- Co2NiSi6 [#164], [1-100]–[11-20] shear strain: +3.6%: PBE nearest-neighbor distance averaged over all atoms 2.298 angstrom, shortest Si–neighbor distance in the first coordination shell 2.284 angstrom, largest Si–ligand distance in the first coordination shell 2.734 angstrom
- CsCl-type NaI: GW (G₀W₀@PBEsol) computed band-gap energy 4.1 eV [experiment: NaI (Fm-3m): band gap = 5.89 eV]
- Ba3BPO3 [#194], under biaxial strain of -1% in the (0001) plane: PBEsol mean atomic volume 21 Å3/atom [experiment: unstrained Ba3BPO3 (P63/mmc): volume = 22.13 Å³/atom (diffraction)]
- Cr2Te3 [#148], under biaxial strain of +1% in the (11-20) plane: MACE-MPA-0 (machine-learned potential) strain-induced change in total energy 1.211 meV/atom, ⟨σ∥⟩ (tension positive) 0.744 GPa
- In2AlP3 [I-4m2]: MS2 computed band-gap energy 1.9 eV
- ordered Zn0.25Cd0.75S [#8], 46% unlike-species pairs, P1 ordering: AM05 configurational energy (Cm ordering taken as zero) -5.153 meV/atom
- CuGaAsCl [I212121]: rSCAN me* 0.12 m₀
- ThPt2Si2 [#139], -3.6% equibiaxial strain in (100), other strain components zero: r²SCAN nearest-neighbor distance averaged over all atoms 2.502 angstrom, shortest Th–neighbor distance in the first coordination shell 3.126 angstrom, largest Th–ligand distance in the first coordination shell 3.221 angstrom
- LiOsCa2O6 [#225]: r²SCAN mean atomic volume 11 Å3/atom
- Ta5Ge3 [#140], +1% equibiaxial strain in (001), other strain components zero: r²SCAN DOS within ~0.4 eV of EF 0.356 states/eV per atom, strain-induced change in total energy 4.981 meV/atom, ⟨σ∥⟩ (tension positive) 4.847 GPa
- ordered In0.5Al0.5As [#164], at the lattice parameters of GaAlAs2: r²SCAN (remark: doubtful) lowest ω_opt(Γ) (< 0 if imaginary) 111.7 cm⁻¹
- ScTaO4 [#65], under biaxial strain of +1.6% in the (001) plane: PBEsol a-axis length 6.766 angstrom, unit-cell parameter b 6.962 angstrom, lattice constant c 3.085 angstrom, density ρ 6.626 g/cm³, nearest-neighbor distance averaged over all atoms 2.009 angstrom, shortest Sc–neighbor distance in the first coordination shell 2.085 angstrom